Calculated properties

We ran DFT (LDA) on a freestanding sheet of ordered Zr0.5Ti0.5Te2 (in-plane ε_xx = ε_yy = +3%) and found that its calculated bandgap is 0.00 eV.
We ran DFT (PBE) on In2GaAlP2As2 (No. 1) and found that its calculated bandgap is 0.54 eV.
When SbAsV2O8 (No. 1) (at the lattice parameters of SbAsTa2O8) is calculated with WC, the calculated bandgap is 0.91 eV.
When NiAs-type magnesium telluride (No. 194) (-2% (10-10) biaxial strain) is calculated with GW (G₀W₀@PBE), the calculated bandgap is 1.49 eV. Experimentally, unstrained MgTe (phase not stated) has a band gap of 3.49 eV.
When ordered Ga0.5Al1.5O3 (No. 148) (R-3-type order, 12% pairs of dissimilar atoms) is calculated with PBE0, the calculated bandgap is 7.48 eV. Measurements on Ga0.5Al1.5O3 (alloy, R-3c) find a band gap of 7.88 eV (film, XPS energy-loss onset).
When Sc6TeSe5 (No. 156) is calculated with PBE+D3(BJ), the calculated bandgap is 0.00 eV.
When GaAl2PAs2 (P3m1) (+0.75% uniaxial strain along [0001]) is calculated with DFT (PBEsol), the calculated bandgap is 1.15 eV.
We ran HSE06@PBE on TlRbAu2O4 (No. 38) (at the lattice parameters of CsRbAu2O4) and found that its calculated bandgap is 3.02 eV.
We ran GW (G₀W₀@PBE) on rutile (titanium dioxide) and found that its calculated bandgap is 3.10 eV. Measurements on it find a band gap of 3.05 eV (rutile, approximate).
We ran DFT (LDA) on VMnB4 (No. 47) (+2.4% (100) biaxial strain) and found that its calculated bandgap is 0.00 eV.
When a freestanding sheet of ordered MoS1.5Se0.5 (in-plane ε_xx = ε_yy = +0.5%) is calculated with vdW-DF-cx, the calculated bandgap is 1.67 eV.
We ran rSCAN on GeHfO4 (No. 186) and found that its calculated bandgap is 5.15 eV.
When wurtzite cadmium sulfide (No. 186) is calculated with PBE0@PBE, the calculated bandgap is 2.68 eV. Experimentally, it has a band gap of 2.53 eV (298 K).
We ran PBE0@PBE on ordered Sn0.5Si0.5O2 (No. 4) and found that its calculated bandgap is 5.54 eV.
When SrHfSb2Te2 (No. 99) (-1.5% (100) biaxial strain) is calculated with r2SCAN0, the calculated bandgap is 0.00 eV.
We ran GFN1-xTB (tight binding) on ordered Hf0.25Zr0.75S2 (No. 115) and found that its calculated bandgap is 0.68 eV.
We ran DFT (PBEsol) on HgBaBi (No. 187) and found that its calculated bandgap is 0.00 eV.
We ran DFT (PBEsol) on NiAuSn6Bi2 (No. 5) and found that its calculated bandgap is 0.00 eV.
We ran HSE06@PBE on CdHF (No. 216) and found that its calculated bandgap is 3.29 eV.
We ran DFT (LDA) on cadmium germanium nitride (No. 156) ((0001) biaxial strain, ε_∥ = +3%, ε_⊥ = 0) and found that its calculated bandgap is 0.00 eV.
We ran DFT (PBE) on AlGa2P3O12 (C2) (+2% uniaxial strain along [010]) and found that its calculated bandgap is 4.62 eV.
We ran DFT (LDA) on LiCo2S4 (No. 227) and found that its calculated bandgap is 0.00 eV.
When orthorhombic perovskite strontium zirconate (No. 62) is calculated with DFT (PBEsol) (remark: doubtful), the calculated bandgap is 3.73 eV.
When ordered Mg0.2Zn0.8S (No. 160) (external pressure of 8 GPa) is calculated with DFT (LDA), the calculated bandgap is 2.56 eV.
We ran DFT (PBEsol) on indium(I) iodide (No. 63) (uniaxially strained by -1.6% along [010]) and found that its calculated bandgap is 0.87 eV.
When BaSrTiSnO6 (No. 216) is calculated with hybrid DFT (HSE06), the calculated bandgap is 4.73 eV.
When InGaPSb (No. 46) is calculated with DFT (PBEsol), the calculated bandgap is 0.00 eV.
When Co5Cu3 (No. 42) (-1.5% (010) biaxial strain) is calculated with DFT (PBE), the calculated bandgap is 0.00 eV.
We ran HSE06@PBE on boron nitride (No. 42) (uniaxially strained by -1% along [001]) and found that its calculated bandgap is 4.68 eV. Measurements on unstrained BN (phase not stated) find a band gap of 6.4 eV (300 K, indirect).
We ran HSE06@PBE on GeSi2O6 (No. 5) (+3% shear, axes [100] and [010]) and found that its calculated bandgap is 6.48 eV.
We ran GW (G₀W₀@PBE) on ScBN2 (R3m) and found that its calculated bandgap is 3.56 eV.
When tetragonal zircon BiVO4 (I41/amd) is calculated with GLLB-SC, the calculated bandgap is 3.68 eV.